| formula | space group | system | theory | result | measured |
|---|---|---|---|---|---|
| orthorhombic Ca3FeF8 | Cmcm, no. 63 | - | PBE+U | a-axis length 7.033 Å; b 14.54 Å; cell length c 7.203 Å | - |
| 4H-Ge | P63/mmc | - | GGA-PBEsol | a-axis length 4.008 Å; cell length c 13.12 Å; mass density 5.286 g cm⁻³; mean NN distance 2.452 Å | a = 3.99, c = 13.107 Å (4-layer polytype, powder X-ray diffraction refinement); Ge (Fd-3m): density 5.323 g/cm³ (at STP) |
| tetragonal lanthanum niobate | P-4m2, no. 115 | under 12 GPa pressure | GGA-PBEsol | a-axis length 3.543 Å; cell length c 5.530 Å; mass density 7.075 g cm⁻³; mean NN distance 2.132 Å; mean distance between the lanthanum site and the 4 closest atoms 2.263 Å | LaNbO4 (monoclinic, C2/c) at ambient pressure: density 5.906 g/cm³ (powder, X-ray density, XRD unit cell) |
| orthorhombic SiCN2H5BrCl2 | Pmm2, no. 25 | under 0.5 GPa pressure | rev-vdW-DF2 | a-axis length 5.418 Å; b 5.705 Å; cell length c 5.673 Å; mass density 2.121 g cm⁻³; mean NN distance 1.506 Å; minimum distance from C to its nearest neighbors 1.091 Å | - |
| rhombohedral Sc2In2GaN5 | R3m, no. 160 | - | GGA-PBEsol | a-axis length 3.189 Å; cell length c 38.73 Å; mass density 6.710 g cm⁻³; mean NN distance 2.232 Å | - |
| YbSi | Cmcm | +0.8% uniaxial strain along [100] | r²SCAN | a-axis length 4.529 Å; b 10.51 Å; cell length c 3.863 Å; mass density 7.266 g cm⁻³; mean NN distance 2.742 Å; minimum distance from Si to its nearest neighbors 2.423 Å | YbSi (Cmcm): a = 4.19, c = 3.77 Å (on the paper's own axes); unstrained YbSi (Cmcm): density 8.169 g/cm³ (X-ray) |
| tetragonal Fe4S3Te | P4mm, no. 99 | (001)-plane biaxial strain: +1% | PBE+D3(BJ) | a-axis length 3.651 Å; cell length c 10.07 Å; mass density 5.532 g cm⁻³; mean NN distance 2.195 Å; minimum distance from Te to its nearest neighbors 2.471 Å; d_max from Te to its first coordination shell 2.471 Å | - |
| hexagonal Zr3Co3C5 | P63/mmc, no. 194 | - | GGA-PBE | a-axis length 3.279 Å; cell length c 26.46 Å | - |
| Ta2NbW2C5 | R-3m | at 7.5 GPa | GGA-PBEsol | a-axis length 3.091 Å; cell length c 37.91 Å; mass density 14.02 g cm⁻³; mean NN distance 2.174 Å; minimum distance from Nb to its nearest neighbors 2.211 Å; d_max from Nb to its first coordination shell 2.211 Å | - |
| orthorhombic Mn2Ag2F7 | Imma, no. 74 | - | PBE+U | a-axis length 7.611 Å; b 10.75 Å; cell length c 7.888 Å | - |
| rhombohedral Si5C4Ge | R3m, no. 160 | - | GGA-PBEsol | a-axis length 3.051 Å; cell length c 44.47 Å; mass density 3.628 g cm⁻³; mean NN distance 1.938 Å | - |
| AuAgBrI | P3m1 | - | PBE+D3(BJ) | a-axis length 4.306 Å; cell length c 21.25 Å; mass density 7.469 g cm⁻³; mean NN distance 2.806 Å | - |
| BaCaTi2O6 | Amm2 | +1% biaxial strain in the (001) plane | GGA-PBE | a-axis length 7.921 Å; b 5.690 Å; cell length c 5.678 Å; mass density 4.790 g cm⁻³; mean NN distance 2.029 Å; minimum distance from Ba to its nearest neighbors 2.755 Å | - |
| trigonal Mo3VS4Se4 | P3m1, no. 156 | (0001)-plane biaxial strain: -0.5% | PBE+D3(BJ) | a-axis length 3.196 Å; cell length c 24.68 Å; mass density 5.956 g cm⁻³; mean NN distance 2.425 Å; minimum distance from Mo to its nearest neighbors 2.398 Å; d_max from Mo to its first coordination shell 2.522 Å | - |
| trigonal cuprous iodide | P3m1, no. 156 | (0001)-plane biaxial strain: +2% | r²SCAN+D3(BJ) | a-axis length 4.179 Å; cell length c 21.29 Å; mass density 5.892 g cm⁻³; mean NN distance 2.581 Å; minimum distance from I to its nearest neighbors 2.579 Å; d_max from I to its first coordination shell 2.679 Å | unstrained CuI (cubic, F-43m): density 5.62 g/cm³ |
| Cd4ZnHgTe6 | Pm | +1.5% uniaxial strain along [010] | r²SCAN | a-axis length 7.895 Å; b 4.650 Å; cell length c 11.21 Å; mass density 5.979 g cm⁻³; mean NN distance 2.779 Å; minimum distance from Te to its nearest neighbors 2.659 Å | - |